DFT results

Compound  Space group  Case  Functional  Remark  Result  experiment
Li2LuYO4  P2_1/m, monoclinic  -  PBEsol, at 300 K with vibrations  -  PBEsol volume at 300 K including vibrational effects 12.04 Å3/atom  -
Mn3Co3SiP2  P-6, hexagonal  -  DFT-PBE  -  maximum local magnetic moment 2.76 μ_B; magnetic polarization J 1.12 T; abs((N_↑ − N_↓)/(N_↑ + N_↓)) at EF 57 %; E(lowest non-FM order) − E(FM) 13 meV per magnetic atom  -
CsAlTiO4  F-43m, cubic  temperature: 1200  PET-MAD corrected by r²SCAN  -  linear thermal expansivity α averaged over 300–1200 K in molecular dynamics with a DFT-corrected ML force field 0.8 ppm/K; difference between the largest and smallest axial thermal expansion coefficients over 300–1200 K from molecular dynamics with a DFT-corrected potential 0.0 ppm/K; magnitude of the mean linear thermal expansion coefficient from 300 to 1200 K 0.8 ppm/K  -
Cs3RbTe4  Pm  -  r²SCAN+rVV10  -  E_form -1.08 eV/atom  -
orthorhombic LaTaO4  -  -  DFT-HSE06  -  average volume per atom 13.7 Å3/atom  volume 13.72 Å³/atom (diffraction)
ZrMnFe  P-3m1, trigonal  -  DFT-r2SCAN  the magnetic order is undecided  maximum local magnetic moment 3.00 μ_B; magnetic polarization J 0.77 T; abs((N_↑ − N_↓)/(N_↑ + N_↓)) at EF 25 %; E(lowest non-FM order) − E(FM) -42 meV per magnetic atom  -
Li12Cu5Al3  Pmm2, orthorhombic  ISPIN = 1  DFT-PBE  -  average volume per atom 15.8 Å3/atom  -
(Cl3)(AsF6)  P2/c, monoclinic  -  r²SCAN+rVV10  -  average volume per atom 16.3 Å3/atom  (Cl3)(AsF6) (P21/c): volume 17.96 Å³/atom (130 K, diffraction)
Na3Cu2OsO6  P-1, triclinic  -  DFT-r2SCAN  -  E_form -1.30 eV/atom  -
OsTe2  Pnnm, orthorhombic  -  DFT-r2SCAN  -  calculated density 10.61 g/cc; energy above the convex hull of competing phases -146 meV per atom; E_coh 4.37 eV/atom  -
SrLaNiRuO6  R3, rhombohedral  -  r²SCAN+U  -  maximum local magnetic moment 1.67 μ_B; magnetic polarization J 0.00 T; E(lowest non-FM order) − E(FM) -20 meV per magnetic atom  -
LiVB4  P6/mmm, hexagonal  -  DFT-r2SCAN  -  E_form -0.44 eV/atom  -
LiLaGdSbTe2  Cmcm, orthorhombic  -  DFT-r2SCAN  -  net magnetic moment μ 0.00 μ_B/atom  -
UPd2Ge2  I4/mmm, tetragonal  -  DFT-r2SCAN  -  average volume per atom 18.5 Å3/atom  -
TlCuTe  P4/nmm, tetragonal  -  DFT-HSE06  -  calculated E_gap 0.27 eV  -
NaNb2Se4  Pnnm, orthorhombic  -  r²SCAN+rVV10  -  E_form -1.15 eV/atom  -
BaInAlSe4  Ama2, orthorhombic  -  r²SCAN+rVV10  -  net magnetic moment μ 0.00 μ_B/atom  -
CsGeCl3  P2_1/m, monoclinic  -  HSEsol  -  net magnetic moment μ 0.00 μ_B/atom  -
orthorhombic SmAlO3  -  -  DFT-HSE06  -  E_form -3.43 eV/atom  formation enthalpy -3.7104 eV/atom (perovskite, 298 K)
AgBi2FeS5  P2/m, monoclinic  -  DFT-r2SCAN  -  E_form -0.38 eV/atom  -
PbBe(OH)4  P21  compare: mixture  DFT (LDA)  -  calculated LDA band gap 3.45 eV  -
LaPO4  P6222  -  PBEsol, fully quasi-harmonic  -  average linear CTE at 300 K from full quasi-harmonic PBEsol calculations 4.2 ppm/K  LaPO4 (monazite, P21/c): linear thermal expansion coefficient 10.5 10⁻⁶/K
FeGe2Te3  Cm  -  DFT-r2SCAN  -  E_form 0.06 eV/atom  -
BiAl4Se5  Pmm2, orthorhombic  gap: HSE06, wavelength: 589, thickness: 500  r²SCAN+rVV10 with independent particles and HSE06's gap  -  variation of the optical absorption onset with polarisation 0.35 eV; linear absorption coefficient at a wavelength of 589 nm 0.00 per μm; maximum theoretical power conversion efficiency (PCE) of a solar absorber layer 500 nm thick 11.5 %; high-frequency dielectric constant ε∞ in the independent-particle approximation 6.78  -
RbZn4InSb4  I4, tetragonal  -  DFT-r2SCAN  -  E_form -0.14 eV/atom  -
Lu4Y2O9  C2/m, monoclinic  -  DD-r²SCANH with spin-orbit coupling  -  calculated E_gap 6.55 eV  -
Tl2CuCoFeS4  P4_222, tetragonal  -  HSE06+D3  -  average volume per atom 22.2 Å3/atom  -
Mn2(CO3)(SeO3)  R3, rhombohedral  -  r²SCAN+U  -  calculated density 4.27 g/cc  -
double perovskite Sr2CuWO6  -  -  r²SCAN+U  -  calculated smallest valence-to-conduction band separation at the same k-point 0.98 eV  -
Sr4Cr3O7  Immm, orthorhombic  -  DFT-r2SCAN  -  calculated E_gap 0.67 eV  -
NaSbO2  C2/c, monoclinic  -  DFT-PBE  -  net magnetic moment μ 0.00 μ_B/atom  -
Ra2FeMoO6  I4/mmm  -  DFT-r2SCAN  the magnetic order is undecided  net magnetic moment μ 0.40 μ_B/atom  -